Within PBEsol, TaIrCoNi in I-4m2 (remark: without LO-TO splitting) is found to have a highest-frequency Γ mode without LO–TO splitting of 204 cm⁻¹.
MgHgC4N4S4 in I-4 was studied in r²SCAN (remark: without LO-TO splitting), where its highest-frequency Γ mode without LO–TO splitting equals 2203 cm⁻¹.
Within LDA, CaPtWO6 in P312 (remark: without LO-TO splitting) is found to have a highest-frequency Γ mode without LO–TO splitting of 760 cm⁻¹.
PtTe in R3m was studied in SevenNet-0 (machine-learned potential) (remark: without LO-TO splitting), where its highest-frequency Γ mode without LO–TO splitting equals 159 cm⁻¹. Experiment gives PtTe (R-3m) a highest zone-centre phonon of 185.1 cm⁻¹ (film, Raman).
Sr2RuBO6 in Fm-3m was studied in PBEsol (remark: not the ground state; doubtful; without LO-TO splitting), where its highest-frequency Γ mode without LO–TO splitting equals 740 cm⁻¹.
SnSi5C2 in Amm2 was studied in r²SCAN (remark: without LO-TO splitting), where its highest-frequency Γ mode without LO–TO splitting equals 738 cm⁻¹.
Within PBEsol, ScNbAl4 in F-43m (remark: without LO-TO splitting) is found to have a highest-frequency Γ mode without LO–TO splitting of 525 cm⁻¹.
FeRhCoSi in F-43m (+2% strain along [001], no Poisson relaxation) was studied in MACE-MPA-0 (machine-learned potential) (remark: without LO-TO splitting), where its highest-frequency Γ mode without LO–TO splitting equals 265 cm⁻¹.